Q: What does r2SCAN meta-GGA give for a (0001)-oriented surface of Zn4Ag3 (P6_3/m)?
A: The work function φ is 4.6 eV.

Q: What does r2SCAN meta-GGA give for a (110)-oriented surface of FeMnZr (Imma)?
A: The work function φ is 3.7 eV.

Q: What does r2SCAN meta-GGA give for the (010) surface of HfIn (Cmcm)?
A: The work function φ is 4.6 eV.

Q: What does r2SCAN meta-GGA give for a (10-12)-oriented surface of Zr3GaN2 (P6_3/mmc)?
A: The work function φ is 3.7 eV.

Task: estimate the r2SCAN meta-GGA result for the (001) surface of ScZr3C3Br2 (P21/m).
Answer: work function φ 4.5 eV

Task: estimate the r2SCAN meta-GGA result for a (0001)-oriented surface of W8Ta3N16 (P-3m1).
Answer: work function φ 7.1 eV

Task: estimate the DFT (PBEsol) result for the (0001) surface of KSc3O4 (R-3m).
Answer: work function φ 2.8 eV

Task: estimate the r2SCAN meta-GGA result for a (010)-oriented surface of NiSc (Cmcm) (NSP calculation).
Answer: work function φ 3.2 eV

Q: What does r2SCAN meta-GGA give for the (10-11) surface of ErPt2Ga (P63/mmc)?
A: The work function φ is 3.5 eV.

Q: What does r2SCAN meta-GGA give for a (20-23)-oriented surface of PbPd2Sm (P6_3/mmc)?
A: The work function φ is 3.8 eV.

Task: estimate the r2SCAN meta-GGA result for a (116)-oriented surface of Sn3Ni4Zr3 (I-4m2) (NSP calculation).
Answer: work function φ 4.1 eV

Q: What does r2SCAN meta-GGA give for a (001)-oriented surface of Ti4C2O (C2/m)?
A: The work function φ is 3.9 eV.

Q: What does r2SCAN+rVV10 give for a (001)-oriented surface of GaGeSe4 (I-42m)?
A: The work function φ is 5.6 eV.

Task: estimate the r2SCAN meta-GGA result for a (42-1)-oriented surface of Al13Zr5Ge2 (C2/m).
Answer: work function φ 4.0 eV

Q: What does r2SCAN meta-GGA give for a (111)-oriented surface of AlPt2Li (P4/mmm)?
A: The work function φ is 4.6 eV.

Task: estimate the r2SCAN meta-GGA result for the (102) surface of Cu2RuSiSe4 (I-42m).
Answer: work function φ 5.2 eV

Task: estimate the r2SCAN meta-GGA result for the (10-1) surface of Mg2HfN3 (C2/m).
Answer: work function φ 4.7 eV

Task: estimate the r2SCAN meta-GGA result for a (111)-oriented surface of NbO-type WN.
Answer: work function φ 5.1 eV
When WN (phase not stated) is measured, the work function is 5 eV (capacitor top electrode material).

Task: estimate the r2SCAN+rVV10 result for a (100)-oriented surface of InRu2Sm3 (Cmcm).
Answer: work function φ 3.3 eV

Q: What does r2SCAN meta-GGA give for the (0001) surface of Ti2TaC2Sb2 (R-3m)?
A: The work function φ is 4.7 eV.

Task: estimate the rev-vdW-DF2 result for a (0001)-oriented surface of IrTe2 (P-3m1).
Answer: work function φ 5.1 eV
Measurements on IrTe2 (P-3m1) find a work function of 5.3 eV (single crystal, (001) face, 298 K, photoemission secondary-electron edge).

Q: What does r2SCAN meta-GGA give for a (100)-oriented surface of AuAgPdZr (Pmn2_1)?
A: The work function φ is 4.5 eV.

Q: What does r2SCAN meta-GGA give for a (10-11)-oriented surface of ThCa4Ge3 (P-31m)?
A: The work function φ is 3.1 eV.

Q: What does r2SCAN meta-GGA give for the (100) surface of BaIrSi (Cmce)?
A: The work function φ is 1.2 eV.